Simulation summary

r²SCAN run on Ru1 Tm1 Zn1 in #62 finished: mass density = 10.41 g/cm³, formation energy ΔE_cp relative to the most competing phases = 72 meV per atom, Fermi-level density of states = 0.49 per eV per atom
r²SCAN run on B1 Ca1 Ga1 O4 in #37 finished: V/N = 13 Å^3/atom [measured: volume 13.38 Å³/atom (diffraction)]
r²SCAN run on O3 Sc1 Sm1 in #73 finished: mass density = 5.74 g/cm³, formation energy ΔE_cp relative to the most competing phases = 101 meV per atom
HSE06 run on TiNbSbO6 in P-1 finished: net magnetic moment μ = 0.0 μ_B/atom
r²SCAN run on Mg6 Pt5 Zn1 in #10, (121) surface, slab: large finished: ΔE_CO* (r2SCAN) = -1.231 eV
r²SCAN run on Cu1 Mn1 Zr4 in #124 finished: particle elongation (Gibbs–Wulff construction) = 1.02, Wulff shape flatness = 1
HSE06 with spin-orbit coupling where it matters, at 300 K run on Cu1 In1 Mg2 Se4 in #8 finished: HSE06 density-of-states hole mass m_dh = 1.53 m0
DD-r²SCANH with spin-orbit coupling run on BaSr2(PO4)2 in R-3m finished: bandgap difference (lowest direct − fundamental, DD-r2SCANH) = 0.15 eV
r²SCAN run on In2 Ti5 in #12 finished: bulk modulus = 102 GPa
r²SCAN run on monoclinic PdBi2 finished: bulk modulus = 58 GPa
HSE06 run on IrAl31Bi16Sb16 in C2 finished: calculated bandgap = 0.4 eV
r²SCAN+rVV10 run on InSn6Te8 in R-3 finished: interlayer sliding barrier = 9.23 meV/Å^2, sliding energy barrier (higher value if there are two interlayer gaps) = 9.23 meV/Å^2
G0W0 from r²SCAN, with the vacuum from r²SCAN run on O5 Pb2 Te1 in #15, (100) surface finished: G0W0 electron affinity = 2.88 eV, ionisation potential of the most stable crystal face from one-shot GW = 6.68 eV
GGA-PBEsol run on TiV2C2 in Immm, (103) surface finished: work function = 4.2 eV
r²SCAN run on Fe1 Mn1 O6 Y2 in #14, (111) surface finished: specific surface energy = 1.2 J m⁻²
r²SCAN run on L21 Rh2MnSn finished: net transport spin polarization along the majority-spin direction = 86 %, smallest principal plasma frequency = 4.84 eV, maximum plasma frequency over all directions = 4.84 eV, ρλ figure of merit = 15.6 10⁻¹⁶ Ω m², product of bulk resistivity and mean free path along the most favourable axis = 15.6 10⁻¹⁶ Ω m², resistivity–mean free path product along the least favorable axis = 15.6 10⁻¹⁶ Ω m²
GGA-PBEsol run on La1 Mn2 Si2 in #139 (remark: the magnetic order is undecided) finished: net magnetic moment μ = 0.0 μ_B/atom [measured: net moment 0.688 μB/atom (give or take 0.08, the ferromagnetic component of a canted order, at 3 K, by neutron diffraction, on a powder)]
r²SCAN+rVV10 run on Rh7 Te10 in #2 finished: ΔH_f = -0.4 eV atom⁻¹
r²SCAN+U run on CuCrTeO6 in Pnn2, (010) surface finished: work function = 6.7 eV
r²SCAN+rVV10 run on As2 Cs2 Si1 in #72 finished: mean specific surface energy of the Wulff polyhedron = 0.27 J m⁻², dominant facet family's share of the equilibrium crystal shape (ECS) area = 40 %, Wulff shape flatness = 1.08, particle elongation (Gibbs–Wulff construction) = 2.01, ECS sphericity = 0.86, E_form (5 nm NP) = -0.538 eV atom⁻¹
RPBE run on Ca1 Ir1 Sn1 in #62, (100) surface, slab: large finished: RPBE-calculated oxygen adsorption energy ΔE_O* = -0.25 eV
RPBE run on FeAu in P4/mmm, (101) surface, slab: large finished: RPBE-calculated oxygen adsorption energy ΔE_O* = 0.199 eV
r²SCAN+rVV10 run on Ni1 Te2 Zr1 in #64 finished: mass density = 6.80 g/cm³, formation energy ΔE_cp relative to the most competing phases = 14 meV per atom, cohesive energy = 4.77 eV atom⁻¹, Fermi-level density of states = 0.21 per eV per atom
r²SCAN run on Al3 Cu2 Sr1 in #63 finished: V/N = 18 Å^3/atom